Simulation summary

MACE-MPA-0 (machine-learned potential) run on LaO8Ta2Y [C2, monoclinic] finished: Hill-averaged shear modulus G_H = 61.20 GPa, modulus of elasticity (Hill average) = 160.0 GPa, Poisson's ratio (Voigt–Reuss–Hill average) = 0.307, polycrystalline P-wave velocity = 5.433 km/s, transverse elastic wave velocity in the polycrystal = 2.868 km/s, Debye temperature from elastic constants = 402.4 K
DFT (PBEsol) run on CSi2Sn [Fmm2, orthorhombic], +1.5% equibiaxial strain in (010) finished: computed VBM–CBM gap = 0.00 eV
r2SCAN+SOC run on SrAgCu2 [R-3m] finished: average DOS within approximately ±0.2 eV of the Fermi level = 0.369 states/eV per atom, average Fermi velocity = 7.366 10⁵ m/s
HSE06 hybrid DFT run on Pd4RuTi3 [P4/mmm, tetragonal] finished: volume per atom = 14.9 Å³/atom
SevenNet-0 (machine-learned potential) run on AlCu2Ru [F-43m, cubic] (remark: without LO-TO splitting) finished: highest Γ-point phonon frequency = 277 cm⁻¹
MS1 run on Pb2SSe2Sn [P-3m1, trigonal] finished: heat of formation = -0.44 eV atom⁻¹
DFT (PBEsol) run on Zn7S2Se2Te3 [C2/m] finished: volume per atom = 19.7 Å³/atom
r2SCAN meta-GGA run on chromium disilicide (CrSi2) [Fddd, orthorhombic] finished: heat of formation = -0.20 eV atom⁻¹; vs observed: CrSi2 (C40, P6222): formation enthalpy -24 kcal/mol
r2SCAN meta-GGA run on HfSe4Sr2 [Pbam, orthorhombic] finished: computed E_g (direct) = 1.418 eV
DFT-LDA run on calcium thioaluminate (CaAl2S4) [R-3m, rhombohedral] finished: heat of formation = -1.46 eV atom⁻¹
DFT (PBEsol) run on Cd5Mg2STe6 [R3m, rhombohedral] finished: frequency of the lowest Γ-point optical mode (negative values denote imaginary frequencies) = 16.39 cm⁻¹
r2SCAN meta-GGA run on PdSe2 [Pnnm] finished: a-axis lattice constant = 5.125 angstrom, cell parameter along the b axis = 6.130 angstrom, c lattice constant = 3.972 angstrom, calculated density = 7.035 g/cm^3, mean NN distance = 2.450 angstrom; vs observed: PdSe2 (distorted pyrite-type orthorhombic, Pbca): density 6.77 g/cm³
DFT (PBEsol) run on barium yttrium oxide (BaY2O4) [Fd-3m, cubic], +0.75% equibiaxial strain in (110) finished: volume per atom = 17.4 Å³/atom
HSE06 hybrid DFT run on CuIr3 [Cmmm, orthorhombic] finished: frequency of the lowest Γ-point optical mode (negative values denote imaginary frequencies) = 28.48 cm⁻¹
r2SCAN meta-GGA run on Mg4SeTe3 [R3m] finished: heat of formation = -1.14 eV atom⁻¹
MS2 run on hexagonal diamond (carbon) finished: volume per atom = 5.6 Å³/atom; vs observed: volume 5.66 Å³/atom (diffraction)